In6AlP7 (space group I-4m2), +1.5% biaxial strain in the (001) plane by MACE-MPA-0 (machine-learned potential) => volume 26 Å³/atom
La2Ni8ZnGa (space group P-6m2) by r2SCAN => density of states within about 0.4 eV of the Fermi level 0.711 states/eV per atom
Hf2TiCr2Ge3 (space group Cmcm) by PBE => energy of formation -0.4 eV/atom
CaMnFeP2 (space group I-4m2) by PBEsol (remark: doubtful) => net moment 0.1 μB/atom
SnGe2Te3 (space group P4/mmm), external pressure of 8 GPa by LAK => calculated band gap 0.0 eV
ordered Sb2S1.5Te1.5 (space group C2/m) by r2SCAN+D4 (remark: doubtful: it includes the strain energy of another functional's geometry) => energy of formation -0.2 eV/atom
MgCoPCl (space group I-4m2) by PBE (remark: not the ground state) => density 3.430 g/cm³, mean distance to the nearest neighbour 2.403 Å, lattice constant a 4.893 Å, lattice constant c 12.11 Å, mean distance from the Co site to its 5 nearest neighbours 2.504 Å
Fe2AsSb (space group Amm2) by PET-OMat-S (machine-learned potential) => volume 16 Å³/atom
rocksalt CrN by PBE (remark: not the ground state; doubtful) => volume 9 Å³/atom; vs measured: volume 8.92 Å³/atom (diffraction)
SnSSe (space group R3m) by r2SCAN+rVV10 => density of states within about 0.2 eV of the Fermi level 0.280 states/eV per atom, mean Fermi velocity 5.257 10⁵ m/s
SmScNi2Pb (space group P42/mnm) by PBE => energy of formation -0.4 eV/atom
Fe6Co5Pt (space group Pmmm) by PBEsol => energy of formation 0.0 eV/atom